DFT results

With r2SCAN meta-GGA, we obtain for triclinic W₂Mo₂Ni (#1) (+0.75% biaxial strain in the (001) plane) a N(E) within ~0.2 eV of EF of 0.935 states/eV per atom, an energy difference ΔE with respect to the unstrained lattice of 1.313 meV per atom and a half-trace of the in-plane stress tensor (compression negative) of 2.145 GPa. With rVV10, we obtain for monoclinic WMo₂Te₆ (#12) (+2.4% biaxial strain in the (001) plane, other dimensions held) (remark: doubtful: the average over energy may be far from the value at the Fermi level itself, and can even change the other way) a N(E) within ~0.2 eV of EF of 0.623 states/eV per atom. Calculations on tetragonal CrFe₅Al₄ (#123) (+0.75% uniaxial strain along [001]) with DFT (PBEsol) (remark: doubtful) yield a N(E) within ~0.2 eV of EF of 1.014 states/eV per atom and a spin polarization near EF of -50.12 %. With HSE06 hybrid DFT, we obtain for HfSnSeTe3 (Pm) a N(E) within ~0.2 eV of EF of 0.176 states/eV per atom. With WC, we obtain for Mg4ZnTe5 (R-3m) a N(E) within ~0.2 eV of EF of 0.204 states/eV per atom. Calculations on orthorhombic La₂YSnSb (#26) with r2SCAN meta-GGA yield a N(E) within ~0.2 eV of EF of 0.232 states/eV per atom. With DFT (PBEsol), we obtain for tetragonal Co₂PtGeSi₂ (#123) (on the lattice of Co2NiGeSi2) a N(E) within ~0.2 eV of EF of 0.792 states/eV per atom. With r2SCAN+rVV10, we obtain for trigonal MoGeO₂ (#156) a N(E) within ~0.2 eV of EF of 0.353 states/eV per atom and a mean magnitude of the group velocity on the Fermi surface of 5.923 10⁵ m/s. Calculations on hexagonal ScFe₅ (#191) (+4.5% shear strain between [1-100] and [11-20]) with r2SCAN meta-GGA yield a N(E) within ~0.2 eV of EF of 0.760 states/eV per atom, a spin polarization near EF of -61.93 %, a maximum spin magnetic moment on a single atom of 2.711 Bohr magnetons, an energy difference ΔE with respect to the unstrained lattice of 4.940 meV per atom and a shear component of the stress tensor of 2.622 GPa. With DFT (PBEsol), we obtain for tetragonal Co₂PtCu (#99) a N(E) within ~0.2 eV of EF of 0.884 states/eV per atom, a mean magnitude of the group velocity on the Fermi surface of 3.458 10⁵ m/s, a spin polarization near EF of -53.95 %, a maximum spin magnetic moment on a single atom of 1.702 Bohr magnetons, a MAE per atom (> 0 for easy axis) of -0.036 meV per atom and a magneto-crystalline anisotropy energy (MAE) per volume (positive values favour an easy axis) of -0.481 MJ/m³. With DFT (PBEsol), we obtain for B2 nickel monoaluminide a N(E) within ~0.2 eV of EF of 0.418 states/eV per atom, a mean magnitude of the group velocity on the Fermi surface of 7.292 10⁵ m/s, an arithmetic mean of the Voigt and Reuss shear moduli of 77.90 GPa, a modulus of elasticity (Hill average) of 203.4 GPa, a total energy with respect to the CuPt structure type of -256.3 meV per atom and a Poisson's ratio from the Hill-averaged bulk and shear moduli of 0.305. As measured, it has a shear modulus of 70 GPa (single crystal, aggregate average of measured single-crystal constants), a Young's modulus of 195 GPa (single crystal, scanning acoustic microscopy and depth-sensing indentation) and a Poisson's ratio of 0.313 (298 K). With DFT (PBEsol), we obtain for L21 Ni₂CuSn (+1.5% uniaxial strain along [001], other dimensions held) a N(E) within ~0.2 eV of EF of 0.549 states/eV per atom, a mean magnitude of the group velocity on the Fermi surface of 6.126 10⁵ m/s, an energy difference ΔE with respect to the unstrained lattice of 1.432 meV per atom and a σ (uniaxial, tension positive) of 2.457 GPa. With HSE12s, we obtain for rhombohedral Cd₆Zn (#148) (remark: doubtful) a N(E) within ~0.2 eV of EF of 0.414 states/eV per atom. With r2SCAN meta-GGA, we obtain for IrRu3 (Pm-3m) a N(E) within ~0.2 eV of EF of 0.887 states/eV per atom and a mean magnitude of the group velocity on the Fermi surface of 6.566 10⁵ m/s. Calculations on tetragonal InMn₂Rh₃ (#123) (-0.8% uniaxial strain along [001]) with DFT (PBEsol) yield a N(E) within ~0.2 eV of EF of 0.620 states/eV per atom, a spin polarization near EF of 76.12 %, a maximum spin magnetic moment on a single atom of 3.420 Bohr magnetons, a MAE per atom (> 0 for easy axis) of 0.078 meV per atom, a magneto-crystalline anisotropy energy (MAE) per volume (positive values favour an easy axis) of 0.880 MJ/m³ and a mL (most magnetic element) of 0.028 Bohr magnetons. With DFT (PBEsol), we obtain for orthorhombic Hf₃FeCu (#69) a N(E) within ~0.2 eV of EF of 0.899 states/eV per atom. With SCAN+rVV10, we obtain for tetragonal TaRu (#129) a N(E) within ~0.2 eV of EF of 0.740 states/eV per atom and a mean magnitude of the group velocity on the Fermi surface of 3.763 10⁵ m/s. Calculations on rhombohedral Y₄Ni₂ZnGa (#166) with r2SCAN meta-GGA yield a N(E) within ~0.2 eV of EF of 0.623 states/eV per atom, an arithmetic mean of the Voigt and Reuss shear moduli of 34.49 GPa, a modulus of elasticity (Hill average) of 90.20 GPa, an elastic stiffness coefficient c11 of 124.9 GPa, an elastic stiffness coefficient c12 of 55.70 GPa and an elastic stiffness coefficient c13 of 54.29 GPa. Calculations on hexagonal dicobalt boride (#194) (on the lattice of Pt2B) with DFT (PBEsol) yield a N(E) within ~0.2 eV of EF of 1.084 states/eV per atom, a spin polarization near EF of -64.34 %, an elastic stiffness coefficient c11 of 42.80 GPa, an elastic stiffness coefficient c12 of -19.70 GPa, an elastic stiffness coefficient c13 of -72.79 GPa and an elastic stiffness coefficient c33 of -114.8 GPa. Calculations on hexagonal CaHgGe (#194) with r2SCAN meta-GGA yield a N(E) within ~0.2 eV of EF of 0.128 states/eV per atom. Calculations on cubic Ti₃Te (#223) with HSE06 hybrid DFT yield a N(E) within ~0.2 eV of EF of 1.193 states/eV per atom. With DFT (PBEsol), we obtain for rhombohedral Nb₅C₄N (#166) (at 2.5 GPa) a N(E) within ~0.2 eV of EF of 0.375 states/eV per atom. Calculations on IrPt4 (Immm) with DFT (PBEsol) yield a N(E) within ~0.2 eV of EF of 1.505 states/eV per atom. Calculations on orthorhombic Lu₂RhCuGe₄ (#38) with AM05 yield a N(E) within ~0.2 eV of EF of 0.290 states/eV per atom.